evGW@r2SCAN predicts that Li2HgSnSeTe3 [Cm] has a computed energy band gap of 1.62 eV.

Measurements on Ga0.5In0.5N (alloy, wurtzite, P63mc) find a band gap of 1.75 eV (film, 295 K, optical absorption). PBEsol predicts that ordered Ga0.5In0.5N [Pmn21] has a computed energy band gap of 0.30 eV.

r2SCAN+rVV10 predicts that CsPbInCl6 [P312] (-0.8% uniaxial strain along [11-20]) has a computed energy band gap of 3.85 eV.

B1WC predicts that Ag2InGaF6 [C2/m] has a computed energy band gap of 1.21 eV.

HSEsol gives Ta2NbWRu2 [Cmmm] (at 20 GPa) a computed energy band gap of 0.00 eV.

HSE06 predicts that MgPt6Si [P4/mmm] has a computed energy band gap of 0.00 eV.

PBEsol+DMFT gives FeRhCoSi [F-43m] (+1% uniaxial strain along [001]) a computed energy band gap of 0.00 eV.

rev-vdW-DF2 gives ZnSiN2 [R3m] a computed energy band gap of 0.66 eV.

PBEsol gives Ti4C2SbTe [P-6m2] (on the lattice of Hf4C2SbTe) a computed energy band gap of 0.00 eV.

HSE06 predicts that BaSrCa2O4 [P4/mmm] has a computed energy band gap of 3.87 eV.

MS-PBEl gives In3AuSb4 [I-42m] (on the lattice of In3GaSb4) a computed energy band gap of 0.00 eV.

HSE06 predicts that half-Heusler TiIrAs (at 4 GPa) has a computed energy band gap of 1.83 eV.

HSE12s gives Pb2CdS2Se [P-3m1] a computed energy band gap of 1.14 eV.

HSE06 gives Ba2PdCu [Amm2] a computed energy band gap of 0.00 eV.

vdW-DF-cx gives Cu3Sb [I4/mmm] (on the lattice of Ni3Sb) a computed energy band gap of 0.00 eV.

vdW-DF3-opt1 predicts that IrPdO2 [R-3m] has a computed energy band gap of 0.00 eV.